Calculated properties

Pd6TlBBi (P-6)
functional: r²SCAN
D_calc: 12.10 g/cc
average nearest-neighbour interatomic distance: 2.521 Å
cell length a: 7.232 Å
lattice parameter c: 3.219 Å
⟨dNN⟩ (Tl site, 11-fold coordination): 2.898 Å

SrCaVO4 (I4mm)
functional: PBEsol
magnetic moment per atom: 0.12 Bohr magnetons per atom

AlZrTaC3 (C2/m)
functional: r²SCAN
calculated electronic band gap: 0.00 eV

Ga5AlP2As4 (R3)
functional: GFN1-xTB (tight binding)
mean atomic volume: 23.1 Å^3/atom

TaMoS4 (P-6m2), (0001) biaxial strain, ε∥ = +2.4%, ε⊥ = 0
functional: PBE+D3(BJ)
average nearest-neighbour interatomic distance: 2.453 Å
smallest first-neighbour distance of tantalum: 2.470 Å
first-shell Ta bond distance (max.): 2.470 Å

PdNi3Ge4 (Pm)
functional: SCAN
D(E) averaged from about 0.2 eV below to about 0.2 eV above EF: 0.294 states/eV per atom

WMoN2 (P-3m1), (0001) plane strained biaxially by +1%
functional: LDA
D(E) averaged from about 0.2 eV below to about 0.2 eV above EF: 0.450 states/eV per atom
mean Fermi speed: 7.135 10⁵ m/s

Li2NbBiO6 (R3), (0001) plane strained biaxially by +1.2%
functional: PBEsol
remark: doubtful: the gap is so narrow that the bands may be crossed or inverted
calculated Eg (direct): 0.120 eV

Pt3Au (Pm-3m)
functional: revPBE
D(E) averaged from about 0.2 eV below to about 0.2 eV above EF: 1.019 states/eV per atom
mean Fermi speed: 4.118 10⁵ m/s

Co3NiCu2 (Cm)
functional: MACE-MPA-0 (machine-learned potential)
K0: 179 GPa

Ge3Si (P3m1)
functional: PET-MAD-S 1.6 (machine-learned potential)
mean atomic volume: 22.1 Å^3/atom

D03 Fe3Ni, pressure: 9 GPa
functional: r²SCAN
magnetic moment per atom: 2.26 Bohr magnetons per atom

ScLa2AlO6 (R3)
functional: SevenNet-l3i5 (machine-learned potential)
GH: 47.48 GPa
polycrystalline Young's modulus (Hill): 124.8 GPa
elastic modulus C11: 229.9 GPa
elastic modulus C12: 94.45 GPa
elastic modulus C13: 51.58 GPa
elastic modulus C33: 173.0 GPa

Ta2V3CN4 (P3m1)
functional: PBE
E_form: -0.93 eV/atom

Co (Fm-3m), uniaxial strain ε = -1.5% along [110]
functional: LDA
D(E) averaged from about 0.2 eV below to about 0.2 eV above EF: 1.169 states/eV per atom
mean Fermi speed: 3.646 10⁵ m/s
spin polarisation near the Fermi level: -64.51 %
highest spin magnetic moment among all atomic sites: 1.603 Bohr magnetons
energy relative to the unstrained structure: 2.978 meV atom⁻¹
uniaxial tensile stress (negative in compression): -5.659 GPa
observed: Co (cubic close-packed (fcc), nanocrystalline, Fm-3m): ordered moment = 1.8 μB (film, 21.6 nm, for Co, 300 K, SQUID magnetometry)

wurtzite ZnS (P6_3mc), (10-10) plane strained biaxially by +0.75%
functional: PET-MAD-S 1.6 (machine-learned potential)
mean atomic volume: 19.8 Å^3/atom
observed: unstrained ZnS (P63mc): volume = 19.81 Å³/atom (diffraction)